PBEsol gives the (112̄0) surface plane of Ge₂SiC in R3m, No. 160 (8.8-Å-thick slab) a work function of 4.53 eV. PBE gives the (112̄0) surface plane of NiAs-type CrSb (8.0-Å-thick slab) a mean density of states in a window of roughly ±0.4 eV centred on EF of 0.608 states/eV per atom, a spin polarisation near the Fermi level of 43.72 % and a maximum site-projected spin moment of 3.238 Bohr magnetons. PBEsol gives a neutral vacancy on the oxygen sublattice (V_{O}) (next to 2 Ge and 1 Si) in GeSiO₄ in Cmmm, No. 65 (24 atoms per supercell) a mean outward NN displacement Δr around the defect of -0.076 Å and a greatest distance moved by any host atom of 0.167 Å. PBEsol gives Sn4Ge9Si3 in P3m1 a formation energy of 0.08 eV per atom. PBE predicts that the (1 0 0) surface plane of cristobalite-type GeO₂ in P4₁2₁2, No. 92 (7.4-Å-thick slab) has a calculated band gap Eg of 2.49 eV. Experimentally, bulk GeO2 (rutile, P42/mnm) has a band gap of 4.68 eV (10 K, optical absorption). TPSS gives the (1 0 0) surface plane of In₂Te₅ in I4/m, No. 87 (12.0-Å-thick slab) an electron affinity (EA) of 4.32 eV. PBEsol gives the (1 1 0) surface plane of Fe₂CoNi in Pmmm, No. 47 (4.0-Å-thick slab) a surface energy per unit area of 2.42 J m⁻². PET-OMAD-S (machine-learned potential) gives GaAlAsSb in P3m1, No. 156 a cell volume per atom of 25.6 Å³ per atom. LDA gives a neutral Sc vacancy (next to 3 Se and 3 Te) in a sheet of BiSc3Se2Te3S (20-atom cell) (remark: doubtful: the cell, or its vacuum, may be too small for this result) a net spin magnetic moment per cell of 0.000 Bohr magnetons and a maximum site-projected spin moment of 0.000 Bohr magnetons. PBE gives YCrO₃ in Pnma, No. 62 (remark: not the ground state) a lattice parameter a of 5.582 Å, a b lattice parameter of 7.591 Å, a c of 5.268 Å, a density of 5.621 g/cm^3, a mean distance to the closest neighbouring atom of 2.048 Å and a min. internuclear distance of 1.997 Å. As measured, it has a = 5.52, b = 7.53, c = 5.239 Å (orthorhombic perovskite, 300 K, Pnma setting, neutron powder diffraction, on the paper's own axes) and a density of 5.746 g/cm³ (perovskite, from unit-cell volume). r2SCAN gives Sn₄Ge₂Se₃Te₃ in P3m1, No. 156 a calculated maximum gap around the Fermi energy of 0.417 eV and a calculated highest occupied to lowest unoccupied eigenvalue gap of 0.417 eV. r2SCAN predicts that a neutral vacancy on the oxygen sublattice (V_{O}) (site 2 of 4) in RhIr₃O₈ in P2/m, No. 10 (24 atoms per supercell) has a mean density of states in a window of roughly ±0.4 eV centred on EF of 0.519 states/eV per atom.